crystal & space group & system & theory & remark & result & lab value \\
\hline
elemental bismuth & No. 69 & - & SCAN & - & calculated energy gap 0.00 eV & Bi (phase not stated): band gap 0.8 eV (monolayer, planar honeycomb bonded to SiC(0001), topologically nontrivial gap) \\
cubic barium metatitanate & - & uniaxial [110] strain of -2.4%, laterally clamped & rigid-ion Morse (force field) & - & lowest optical phonon frequency at Γ (imaginary shown as negative) 191.8 cm⁻¹ & - \\
Pb4C3Ge & No. 25 & - & rev-vdW-DF2 & - & volume 22.1 Å³/atom & - \\
half-Heusler VFeSb & - & - & PET-OMat-S (machine-learned potential) & - & G_VRH 61.01 GPa; VRH Young's modulus 161.2 GPa; single-crystal elastic constant C11 280.7 GPa; single-crystal elastic constant C12 84.90 GPa; single-crystal elastic constant C44 44.02 GPa; Poisson's ratio (Voigt–Reuss–Hill average) 0.321 & - \\
otavite (cadmium(II) carbonate) & - & - & r2SCAN & without LO-TO splitting & highest phonon wavenumber at q = 0 (without LO–TO splitting) 1404 cm⁻¹ & highest zone-centre phonon 1393 cm⁻¹ (powder, Raman at ambient conditions) \\
titanium niobium vanadium nitride (Ti2Nb2VN5) & No. 107 & -2% biaxial strain parallel to (100) & PET-OMat-S (machine-learned potential) & - & E_strain 11.91 meV atom⁻¹; mean in-plane stress (negative in compression) -9.343 GPa & - \\
strontium mercury lead selenide (SrHgPbSe3) & No. 174 & - & PBE & - & volume 39.6 Å³/atom & - \\
D03 triiron aluminide & - & under 10 GPa pressure & PET-OMat-S (machine-learned potential) & without LO-TO splitting & highest phonon wavenumber at q = 0 (without LO–TO splitting) 402 cm⁻¹ & - \\
lanthanum platinum boride (LaPt3B) & No. 191 & -0.8% biaxial strain parallel to (0001) & r²SCAN+rVV10 & - & electronic DOS in a window of about ±0.2 eV centered on the Fermi energy 0.384 states/eV per atom & - \\
ordered WSe1.5S0.5 & - & nanosheet & PW91 & doubtful & CBM depth below vacuum 3.57 eV & - \\
ordered Mg0.375Zn0.625O & No. 6 & uniaxial [001] strain of +2%, laterally clamped & PW91 & - & electron effective mass 0.24 mₑ & - \\
ordered In0.5Al0.5As0.5Sb0.5 & No. 156 & using the InAlPSb cell parameters & HSE06 & - & calculated energy gap 0.89 eV & - \\
strontium cobalt phosphide (SrCo2P2) & No. 139 & - & r2SCAN & - & electronic DOS in a window of about ±0.2 eV centered on the Fermi energy 0.547 states/eV per atom; spin polarization P close to the Fermi level 31.75 %; largest single-site spin moment (m_max) 0.451 μB & - \\
A7 elemental antimony & - & - & PBE & - & unit cell dimension a 4.379 Å; lattice parameter c 11.48 Å; mass density 6.364 g/cm^3; average nearest-neighbor distance ⟨d_NN⟩ 2.954 Å & a = 4.308, c = 11.274 Å, density 6684 kg/m³ (α, 293 K) \\
intermetallic MoOs2Al & No. 225 & - & LDA & - & single-crystal elastic constant C44 146.9 GPa; Poisson's ratio (Voigt–Reuss–Hill average) 0.324; aggregate compressional wave velocity V_P 5.632 km/s; aggregate shear-wave velocity V_S 2.875 km/s; elastic-constant Debye temperature T_D 398.8 K & - \\
IrPt2NiSi2 & R-3m & at 2 GPa & LDA & - & calculated energy gap 0.00 eV & - \\
HfV4C3 & P63/mmc & at 7.5 GPa & BLYP & - & electronic DOS in a window of about ±0.4 eV centered on the Fermi energy 0.688 states/eV per atom & - \\
tungsten molybdenum chromium nitride (W2MoCrN4) & No. 164 & - & r²SCAN+rVV10 & doubtful: the average over energy may be far from the value at the Fermi level itself, and can even change the other way & electronic DOS in a window of about ±0.2 eV centered on the Fermi energy 0.436 states/eV per atom & - \\
MgZnNBr & R3m & at 1.5 GPa & LDA & - & volume 14.2 Å³/atom & - \\
ordered WSe0.5Te1.5 & No. 156 & under 1.5 GPa pressure & HSE06@PBE & - & calculated energy gap 0.95 eV & - \\
ordered Hf0.5Zr0.5O2 & No. 115 & +1.2% shear, axes [001] and [110] & HSE06@PBE & - & calculated energy gap 6.30 eV & - \\
intermetallic Ru3Ir2Co & No. 164 & - & PET-OMat-S (machine-learned potential) & without LO-TO splitting & highest phonon wavenumber at q = 0 (without LO–TO splitting) 242 cm⁻¹ & - \\
ruthenium tungsten oxide (RuWO5) & No. 107 & - & HSE06 & - & largest single-site spin moment (m_max) 0.604 μB & - \\
magnesium cobalt platinum carbide (Mg2Co3Pt3C2) & No. 115 & - & MACE-MPA-0 (machine-learned potential) & - & volume 12.5 Å³/atom & - \\